{"compound": "ordered MgS₀.₆Se₀.₄", "space_group": "#160", "system": "(112̄0) surface, 6.2 Å film", "method": "HSE06 hybrid DFT", "E_vac − E_CBM [eV]": 2.87}
{"compound": "SnSb₂Te₄", "space_group": "#166", "system": "nanosheet, 2 layers", "method": "HSE06 hybrid DFT", "E_vac − E_CBM [eV]": 4.32}
{"compound": "monoclinic HfO₂", "system": "(001) surface, 5.2 Å film", "method": "DFT (PBE)", "E_vac − E_CBM [eV]": 3.00, "measured": "HfO2 (phase not stated): electron affinity = 2.5 eV"}
{"compound": "ordered CdS₀.₅Se₀.₅", "space_group": "#26", "system": "(010) surface, 7.3 Å film", "method": "DFT (PBEsol)", "E_vac − E_CBM [eV]": 4.35}
{"compound": "In3GaP2As2", "space_group": "Cm", "system": "(010) surface, 6.2 Å film", "method": "HSE06@PBE", "E_vac − E_CBM [eV]": 4.44}
{"compound": "2H-SnS₂", "space_group": "#164", "system": "nanosheet, 5 layers", "method": "PBE+D3", "E_vac − E_CBM [eV]": 5.63, "measured": "SnS2 (P-3m1): electron affinity = 4.16 eV (single crystal, 300 K, slight surface contamination, possible band bending, XPS and IPES)"}
{"compound": "t-ZrO₂", "system": "(100) surface, 9.0 Å film", "method": "PBE0@PBE", "E_vac − E_CBM [eV]": 1.02, "measured": "ZrO2 (phase not stated): electron affinity = 2.07 eV"}
{"compound": "Si₂GeN₄", "space_group": "#11", "system": "(010) surface, 4.4 Å film", "method": "DFT (PBEsol)", "E_vac − E_CBM [eV]": 5.25}
{"compound": "CaC2-II", "space_group": "C2/c", "system": "(010) surface, 8.2 Å film", "method": "HSE06@PBE", "E_vac − E_CBM [eV]": 2.80}
{"compound": "Sc₄O₃Se₂S", "space_group": "#5", "system": "(100) surface, 8.8 Å film", "method": "DFT (PBE)", "remark": "doubtful: the cells may differ in a second way, such as a distortion that only some of them made, so their differences needn't come from the stated change", "E_vac − E_CBM [eV]": 4.36}
{"compound": "ZnSiN₂", "space_group": "#166", "system": "(112̄0) surface, 8.5 Å film", "method": "DFT (PBE)", "E_vac − E_CBM [eV]": 4.08}
{"compound": "CdCl2-type CdBr₂", "space_group": "#166", "system": "nanosheet, 2 layers", "method": "PBE+D3(BJ)", "E_vac − E_CBM [eV]": 4.12}
{"compound": "wurtzite CdTe", "space_group": "P63mc", "system": "(11-20) surface, 13.8 Å film", "method": "HSE06@PBE", "E_vac − E_CBM [eV]": 3.66, "measured": "CdTe (zinc blende, F-43m): electron affinity = 4.28 eV (300 K)"}
{"compound": "Hg₃AsSe₄I", "space_group": "#186", "system": "nanosheet, 2 layers", "method": "HSE06@PBE", "remark": "doubtful", "E_vac − E_CBM [eV]": 3.78}
{"compound": "chalcopyrite CdGeP₂", "space_group": "#122", "system": "(110) surface, 8.1 Å film", "method": "revPBE", "E_vac − E_CBM [eV]": 4.21, "measured": "CdGeP2 (chalcopyrite, I-42d): electron affinity = 3.98 eV"}
{"compound": "LaSi₂NbO₈", "space_group": "#119", "system": "(100) surface, 6.9 Å film", "method": "HSE06@PBE", "E_vac − E_CBM [eV]": 3.92}
{"compound": "ordered In₀.₂₅Al₀.₇₅N", "space_group": "#8", "system": "(010) surface, 4.8 Å film", "method": "DFT-LDA", "E_vac − E_CBM [eV]": 4.40}
{"compound": "GeSb₂S₂Te₂", "space_group": "#160", "system": "nanosheet, 1 layer", "method": "DFT (PBE)", "remark": "doubtful", "E_vac − E_CBM [eV]": 4.95}
{"compound": "wurtzite InN", "system": "(101̄0) surface, 15.3 Å film", "method": "r2SCAN+D3(BJ)-ATM", "E_vac − E_CBM [eV]": 4.94, "measured": "InN (P63mc): electron affinity = 5.8 eV"}
{"compound": "MgTa2O6", "space_group": "P42/mnm", "system": "(001) surface, 4.6 Å film", "method": "HSE06@PBE", "E_vac − E_CBM [eV]": 5.05}
{"compound": "BN", "space_group": "F-43m", "system": "(110) surface, 6.4 Å film", "method": "DFT (PBEsol)", "E_vac − E_CBM [eV]": 4.44, "measured": "BN (cubic, F-43m): electron affinity = -0.3 eV"}
{"compound": "ordered Mg₀.₅Zn₀.₅S₀.₅Se₀.₅", "space_group": "#156", "system": "(112̄0) surface, 6.0 Å film", "method": "HSE06@PBE", "E_vac − E_CBM [eV]": 3.07}
{"compound": "AlTaO₄", "space_group": "#60", "system": "(010) surface, 11.3 Å film", "method": "PBE0@PBE", "E_vac − E_CBM [eV]": 2.67}
{"compound": "ordered InBr₀.₅I₀.₅", "space_group": "#38", "system": "nanosheet, 1 layer", "method": "rev-vdW-DF2", "remark": "doubtful", "E_vac − E_CBM [eV]": 2.88}
{"compound": "NaTaO₃", "space_group": "#161", "system": "(112̄0) surface, 11.0 Å film", "method": "r2SCAN meta-GGA", "E_vac − E_CBM [eV]": 3.30}
{"compound": "Si₃Ge₂Sn", "space_group": "#156", "system": "(112̄0) surface, 4.0 Å film, hydrogen-capped", "method": "DFT (PBEsol)", "E_vac − E_CBM [eV]": 2.97}
{"compound": "WSSe", "space_group": "#160", "system": "nanosheet, 1 layer", "method": "DFT (PBEsol)", "remark": "doubtful", "E_vac − E_CBM [eV]": 4.01}
{"compound": "InAlP2", "space_group": "R3m", "system": "(11-20) surface, 8.0 Å film", "method": "DFT (PBE)", "E_vac − E_CBM [eV]": 3.93}
{"compound": "TlPbI₃", "space_group": "#63", "system": "(110) surface, 17.5 Å film", "method": "HSE03", "E_vac − E_CBM [eV]": 3.52}
{"compound": "orthorhombic GeSe", "system": "nanosheet, 4 layers", "method": "HSE06@PBE", "E_vac − E_CBM [eV]": 3.47, "measured": "GeSe (Pnma): electron affinity = 4.27 eV (ionisation energy less the band gap)"}
{"compound": "SO₆I₂", "space_group": "#15", "system": "nanosheet, 1 layer", "method": "HSE06@PBE", "E_vac − E_CBM [eV]": 4.92}
{"compound": "ordered W₀.₅Mo₀.₅O₃", "space_group": "#6", "system": "nanosheet, 2 layers", "method": "HSE06@PBE", "remark": "doubtful", "E_vac − E_CBM [eV]": 6.53}